DFT (PBEsol) run on MgZnGa in I4mm (remark: doubtful) finished: average band velocity magnitude at EF = 11.50 10⁵ m/s
AM05 run on Hf2GaC in R3m, at 8 GPa finished: average band velocity magnitude at EF = 5.734 10⁵ m/s
GW (G0W0@PBEsol) run on hcp Pt in P6_3/mmc (remark: doubtful) finished: average band velocity magnitude at EF = 3.948 10⁵ m/s
SOGGA11 run on BaAu2 in P6/mmm, on the lattice of BaGe2 (remark: doubtful) finished: average band velocity magnitude at EF = 5.128 10⁵ m/s
optB88-vdW run on L12 Ni3Sn in Pm-3m, +1% biaxial strain in the (001) plane finished: average band velocity magnitude at EF = 1.410 10⁵ m/s
rVV10 run on In2AsP in P4/mmm, strained +0.75% in shear between [001] and [110] (remark: doubtful) finished: average band velocity magnitude at EF = 6.341 10⁵ m/s
DFT (PBEsol) run on Co2FeSi in Fm-3m finished: average band velocity magnitude at EF = 2.057 10⁵ m/s, spin polarization P close to the Fermi level = -70.89 %, maximum atom-resolved spin moment = 2.666 Bohr magnetons [lab value: ordered moment 2.6 μB (L2_1 full Heusler, for Fe, 300 K, XMCD at L2)]
DFT (r2SCAN) run on BiTe in Fm-3m (remark: doubtful) finished: average band velocity magnitude at EF = 12.18 10⁵ m/s
HSE12s+SOC run on Ba2ZnCd in Imm2 finished: average band velocity magnitude at EF = 3.994 10⁵ m/s
LAK run on Mo2GaC in P-6m2 finished: average band velocity magnitude at EF = 3.764 10⁵ m/s
hybrid DFT (HSE06) run on TaMoIrRh in Pmmm (remark: doubtful) finished: average band velocity magnitude at EF = 6.337 10⁵ m/s
MS2 run on NiAs-type ScTe in P6_3/mmc, strained +0.75% in shear between [1-100] and [11-20] (remark: doubtful) finished: average band velocity magnitude at EF = 3.123 10⁵ m/s
WC run on L12 FePd3 in Pm-3m (remark: doubtful) finished: average band velocity magnitude at EF = 3.031 10⁵ m/s
DFT (r2SCAN) run on RuPtCuAl in F-43m finished: average band velocity magnitude at EF = 3.502 10⁵ m/s
hybrid DFT (HSE06) run on SrRuCuZn in R3m (remark: doubtful) finished: average band velocity magnitude at EF = 5.503 10⁵ m/s
MS-PBEl run on NbZrN2 in P-6m2 (remark: doubtful) finished: average band velocity magnitude at EF = 4.336 10⁵ m/s
DFT (r2SCAN) run on ZrPo in P6_3/mmc, +1% uniaxial strain parallel to [1-100] (remark: doubtful) finished: average band velocity magnitude at EF = 3.513 10⁵ m/s
N12 run on LaBi in P4/mmm, in the LaSb lattice (remark: doubtful) finished: average band velocity magnitude at EF = 3.576 10⁵ m/s
hybrid DFT (HSE06) run on TaRu in Cmcm, in the TaCu lattice (remark: doubtful) finished: average band velocity magnitude at EF = 3.939 10⁵ m/s
rSCAN run on Ru2CuAl in P4/mmm (remark: doubtful) finished: average band velocity magnitude at EF = 3.952 10⁵ m/s
DFT (r2SCAN) run on ScPt2Ga in P4/mmm (remark: doubtful) finished: average band velocity magnitude at EF = 7.256 10⁵ m/s
WC run on AuAgIn2 in P3m1, at p = 4 GPa (remark: doubtful) finished: average band velocity magnitude at EF = 9.513 10⁵ m/s
DFT (r2SCAN) run on In2BiSe in R-3m finished: average band velocity magnitude at EF = 9.463 10⁵ m/s
MS-B86bl run on CdSe in Fm-3m, +3.6% shear strain between [110] and [001] finished: average band velocity magnitude at EF = 3.571 10⁵ m/s, strain energy Es = 2.575 meV/atom, τ_shear = 0.993 GPa
DFT-LDA run on Ni3Ga in I4/mmm finished: average band velocity magnitude at EF = 1.858 10⁵ m/s
r2SCAN-L run on Cu3Li in Pm-3m (remark: doubtful) finished: average band velocity magnitude at EF = 7.772 10⁵ m/s
mBEEF run on VRuCoCd in P4mm (remark: doubtful) finished: average band velocity magnitude at EF = 2.443 10⁵ m/s
DFT (r2SCAN) run on YBi in Pm-3m, in the ScBi lattice (remark: doubtful) finished: average band velocity magnitude at EF = 3.480 10⁵ m/s
DFT (PBEsol) run on L12 TiCo3 in Pm-3m, +2.4% uniaxial deformation along [111], cell otherwise fixed finished: average band velocity magnitude at EF = 2.389 10⁵ m/s, maximum atom-resolved spin moment = 1.135 Bohr magnetons, strain energy Es = 7.456 meV/atom
DFT (r2SCAN) run on TiMoN2 in P-3m1 (remark: doubtful) finished: average band velocity magnitude at EF = 3.427 10⁵ m/s
hybrid DFT (HSE06) run on Hg3Ag in Pmm2, in the Au3Ag lattice (remark: doubtful) finished: average band velocity magnitude at EF = 12.29 10⁵ m/s
DFT (PBEsol) run on Ag2CuIn in P3m1 finished: average band velocity magnitude at EF = 10.66 10⁵ m/s